Calculated properties

Pb3O4 in P42/mbc, on the r2SCAN structure | B3LYP | computed band gap: 2.5 eV; vs measured: band gap 2.14 eV (red lead)
tetragonal Na3SbS4 in P-421c | OFR2 (remark: without LO-TO splitting) | top optical phonon: 384 cm-1
orthorhombic lead hafnate in Pbam, No. 55 | vdW-DF2 | isotropic shear modulus: 73.0 GPa | isotropic Young's modulus: 181 GPa | isotropic Poisson's ratio: 0.240 | elastic constant C11: 189 GPa | elastic constant C12: 69.7 GPa | elastic constant C13: 53.0 GPa
sillenite-type Bi12GeO20 | B3LYP | volume: 17 Å³/atom; vs measured: volume 15.82 Å³/atom (diffraction)
YAu2 in I4/mmm, No. 139 | BLYP | energy of formation: -1.0 eV/atom; vs measured: formation enthalpy -253.8 kJ/mol (high-temperature direct synthesis calorimetry)
Bi2Ge3O9 in P63/m, No. 176 | AM05 | lattice constant a: 7.005 Å | lattice constant c: 10.070 Å; vs measured: a = 7.006, c = 9.786 Å (diffraction)
rhombohedral bismuth | r2SCAN+D4 | volume: 36 Å³/atom; vs measured: volume 34.99 Å³/atom (4 K, diffraction)
fluorite cadmium fluoride in Fm-3m, No. 225 | PBE+D3 | volume: 13 Å³/atom; vs measured: volume 13.03 Å³/atom (diffraction)
orthorhombic Ni4B3 | revTPSS | volume: 8 Å³/atom; vs measured: volume 8.36 Å³/atom (diffraction)
Nd3Ni13B2 in P6/mmm, No. 191 | DFT-PBE | energy of formation: -0.4 eV/atom
cubic barium fluoride | B3LYP | isotropic shear modulus: 25.1 GPa | isotropic Young's modulus: 65.3 GPa | isotropic Poisson's ratio: 0.302 | elastic constant C11: 89.3 GPa | elastic constant C12: 38.0 GPa | elastic constant C13: 38.0 GPa; vs measured: shear modulus 25.2 GPa, Young's modulus 65 GPa (cubic, 293 K, polycrystal average from single-crystal data), Poisson's ratio 0.31 (cubic, 293 K, polycrystal average from single-crystal data), C11 89.5 GPa (cubic, single crystal, 298 K, adiabatic), C12 41.12 GPa (300 K, ultrasonic pulse-echo)
CuAl2O4 (copper aluminate) in Fd-3m, No. 227 | r2SCAN0 (remark: in its own antiferromagnetic order) | net moment: 0.0 μB/atom
CdSc2S4 thiospinel | DFT-HSE06 | energy of formation: -1.8 eV/atom
FeSi2 in Cmce | BLYP | volume: 13 Å³/atom; vs measured: volume 12.54 Å³/atom (diffraction)
alpha-scandium | DFT (LDA) | bulk modulus: 62 GPa; vs measured: bulk modulus 56.7 GPa (α, hcp, 300 K)
γ-Ni31Si12 | revTPSS | net moment: 0.0 μB/atom